Computed values

Q: What does DFT-PBEsol give for NiCoGeSi (space group Pmm2)?
A: The formation enthalpy is -0.37 eV/atom.

Measurements on RuAl (Pm-3m) find a formation enthalpy of -124 kJ/mol (give or take 0.017, by direct synthesis calorimetry).
Q: What does DFT-PBEsol give for RuAl (ruthenium monoaluminide) (space group R3̄m)?
A: The formation enthalpy is -0.34 eV/atom.

Task: estimate the r2SCAN+rVV10 result for ordered In₀.₅Al₀.₅Sb (space group P4̄m2).
Answer: formation enthalpy -0.20 eV/atom

Q: What does DFT-r2SCAN give for Li₁₃Ge₅ (space group P3̄m1)?
A: The formation enthalpy is -0.39 eV/atom.

Q: What does DFT-PBE give for Pt₃Co₃Mn₂ (space group P4̄m2)?
A: The formation enthalpy is -0.15 eV/atom.

Task: estimate the DFT (LDA) result for ordered CuBr₁.₅I₀.₅ (space group P6̄m2).
Answer: formation enthalpy -0.40 eV/atom

Task: estimate the DFT-PBEsol result for Mg₆O₅S (space group P2/m).
Answer: formation enthalpy -2.43 eV/atom

Q: What does DFT-PBE give for Laves phase Bi₂Cs?
A: The formation enthalpy is -0.29 eV/atom.

Q: What does DFT-PBEsol give for SnNbCaPbO₆ (space group F4̄3m)?
A: The formation enthalpy is -2.10 eV/atom.

Task: estimate the DFT-r2SCAN result for ordered ZnSe₀.₅Te₀.₅ (space group P3m1).
Answer: formation enthalpy -0.67 eV/atom

Task: estimate the DFT-PBE result for CaFeIn4 (space group Cmcm).
Answer: formation enthalpy -0.11 eV/atom

Task: estimate the MACE-MPA-0 (machine-learned potential) result for AlInO₃ (space group R3m).
Answer: formation enthalpy -2.09 eV/atom

Q: What does DFT (LDA) give for SmTe (samarium(II) telluride) (space group Fm3̄m)?
A: The formation enthalpy is -1.69 eV/atom.

Task: estimate the MACE-MPA-0+D3(BJ) (machine-learned potential) result for LuAlO₃ (lutetium orthoaluminate) (space group R3c) (remark: doubtful).
Answer: formation enthalpy -3.58 eV/atom

Task: estimate the DFT-r2SCAN result for AlInGa2Sb4 (space group P222).
Answer: formation enthalpy 0.06 eV/atom

Q: What does PET-MAD-S 1.6 (machine-learned potential) give for AlIn₂PAs₂ (space group Imm2)?
A: The formation enthalpy is -0.45 eV/atom.

Task: estimate the PET-OMat-S (machine-learned potential) result for Mo₃TaN₄ (space group P3̄m1).
Answer: formation enthalpy -0.60 eV/atom

Task: estimate the revPBE result for GaIn₂Sb₃ (space group Imm2) (remark: doubtful: it includes the strain energy of another functional's geometry).
Answer: formation enthalpy -0.16 eV/atom

Q: What does MACE-MPA-0 (machine-learned potential) give for NiCoFe₄ (space group Amm2)?
A: The formation enthalpy is 0.00 eV/atom.

Task: estimate the LAK result for Zr₂Pb₃O₇ (space group I4/mmm) (remark: doubtful: it includes the strain energy of another functional's geometry).
Answer: formation enthalpy -2.50 eV/atom

Task: estimate the rev-vdW-DF2 result for ordered MoS₁.₅Te₀.₅ (space group P6̄m2) (P3m1 ordering, 12% unlike pairs).
Answer: formation enthalpy -0.78 eV/atom

Q: What does DFT-r2SCAN give for PdPtSe4O10 (space group P-1) (remark: doubtful: it includes the strain energy of another functional's geometry)?
A: The formation enthalpy is -0.68 eV/atom.

Task: estimate the PET-MAD-S 1.6 (machine-learned potential) result for Ga4SeS3 (space group Pm) (remark: doubtful: it relaxed to a cell whose proportions differ from the given one's by over 8%).
Answer: formation enthalpy -0.68 eV/atom

Measurements on BaZrO3 (Pm-3m) find a formation enthalpy of -1780 kJ/mol, or -3.68 eV/atom (cubic perovskite, powder, 298.15 K, emf third-law analysis combined with binary oxide data).
Task: estimate the rVV10 result for cubic barium zirconium oxide (remark: doubtful: it includes the strain energy of another functional's geometry).
Answer: formation enthalpy -3.56 eV/atom